Calculated properties

Q: What does GGA-PBEsol give for chalcopyrite ZnGeP2?
A: The volume is 19.7 A^3/atom.
When it is measured, the volume is 20.05 Å³/atom (diffraction).

Task: estimate the r²SCAN0 result for BaHgS2 in Pmc21.
Answer: volume 28.3 A^3/atom
In experiments on BaHgS2 (Pmc21), the volume is 27.86 Å³/atom (296 K, diffraction).

Q: What does rVV10 give for NbSe3 in P21/m?
A: The volume is 22.7 A^3/atom.
Experiment gives it a volume of 21.24 Å³/atom (diffraction).

Task: estimate the r²SCAN0 result for CsCeCdSe3 in Cmcm.
Answer: volume 34.0 A^3/atom
Experiment gives it a volume of 32.91 Å³/atom (153 K, diffraction).

Task: estimate the revTPSS result for red bronze KMo3O9.
Answer: volume 14.6 A^3/atom
In the lab, it shows a volume of 13.59 Å³/atom (diffraction).

Task: estimate the vdW-DF2 result for L12 Pd3Pb.
Answer: volume 19.6 A^3/atom
Experimentally, Pd3Pb (Pm-3m) has a volume of 16.16 Å³/atom (diffraction).

Task: estimate the B3LYP result for gamma-Ag2WO4.
Answer: volume 15.6 A^3/atom

Task: estimate the revPBE+D3 result for Ti2SnC MAX phase.
Answer: volume 14.2 A^3/atom

Task: estimate the PBE+D3 result for wolframite-type MnMoO4 (remark: D3 may have made this false).
Answer: volume 11.1 A^3/atom
In experiments on MnMoO4 (C2/m), the volume is 14.23 Å³/atom (diffraction).

Task: estimate the PBE+D3 result for Heusler Pd2HfIn.
Answer: volume 17.4 A^3/atom

Q: What does B3LYP give for α-InCl in P213 (remark: it relaxed far from the starting structure)?
A: The volume is 36.7 A^3/atom.
Experimentally, it has a volume of 29.56 Å³/atom (diffraction).

Task: estimate the LDA result for Ag2PdO2 in Immm.
Answer: volume 12.8 A^3/atom
Measurements on Ag2PdO2 (Immm) find a volume of 13.56 Å³/atom (diffraction).

Task: estimate the AM05 result for L21 Ru2MnGa.
Answer: volume 12.9 A^3/atom

Q: What does HSE06+D3 give for ErPdSb in F-43m?
A: The volume is 21.9 A^3/atom.

Q: What does LDA give for BaSn2S5 in Pccn?
A: The volume is 23.9 A^3/atom.
Measurements on it find a volume of 25.21 Å³/atom (293 K, diffraction).

Task: estimate the B3LYP result for zinc blende GaP.
Answer: volume 21.1 A^3/atom
Measurements on it find a volume of 20.24 Å³/atom (diffraction).

Task: estimate the SCAN result for rhombohedral Sb in R-3m.
Answer: volume 29.6 A^3/atom
In experiments on it, the volume is 30.14 Å³/atom (diffraction).

Q: What does rev-vdW-DF2 give for δ-TiN?
A: The volume is 9.4 A^3/atom.
Measurements on it find a volume of 9.51 Å³/atom (diffraction).

Q: What does PBE+D3 give for AuCu3-type TmPt3?
A: The volume is 16.5 A^3/atom.
In the lab, it shows a volume of 16.48 Å³/atom (diffraction).

Task: estimate the PBE+D3 result for Co2MnSn in Fm-3m.
Answer: volume 13.0 A^3/atom
As measured, Co2MnSn (Fm-3m) has a volume of 13.57 Å³/atom (diffraction).

Task: estimate the MS2 result for CuH in P63mc.
Answer: volume 7.8 A^3/atom
In the lab, it shows a volume of 8.36 Å³/atom (diffraction).

Q: What does vdW-DF3-opt2 give for marshite (CuI)?
A: The volume is 27.2 A^3/atom.
Measurements on it find a volume of 29.08 Å³/atom (diffraction).

Q: What does PBE0 give for A15 Nb3Au?
A: The volume is 17.6 A^3/atom.
In the lab, it shows a volume of 17.73 Å³/atom (diffraction).

Q: What does BLYP give for YGa in Cmcm?
A: The volume is 25.0 A^3/atom.
Experimentally, it has a volume of 23.79 Å³/atom (diffraction).

Q: What does revPBE give for α-GeTe in R3m?
A: The volume is 29.2 A^3/atom.
Measurements on GeTe (Fm-3m) find a volume of 27.16 Å³/atom (diffraction).

Task: estimate the AM05 result for Ni3V2O8 in Cmce.
Answer: volume 10.3 A^3/atom
In experiments on Ni3V2O8 (Cmce), the volume is 10.65 Å³/atom (diffraction).

Task: estimate the r²SCAN result for chalcopyrite LiGaTe2.
Answer: volume 30.1 A^3/atom

Q: What does r²SCAN+D4 give for NaBaP3O9 in P212121?
A: The volume is 13.8 A^3/atom.
As measured, it has a volume of 14.02 Å³/atom (diffraction).

Task: estimate the rev-vdW-DF2 result for L21 Ni2NbGa.
Answer: volume 13.2 A^3/atom

Task: estimate the BLYP result for rock salt GdN.
Answer: volume 16.1 A^3/atom
When it is measured, the volume is 15.62 Å³/atom (diffraction).

Q: What does r²SCAN+U+rVV10 give for Cs2CuCl4 in Pnma?
A: The volume is 31.6 A^3/atom.
In experiments on it, the volume is 32.85 Å³/atom (diffraction).

Task: estimate the AM05 result for Cs3Nb2AsSe11 in Cc.
Answer: volume 33.0 A^3/atom
As measured, Cs3Nb2AsSe11 (Cc) has a volume of 31.08 Å³/atom (diffraction).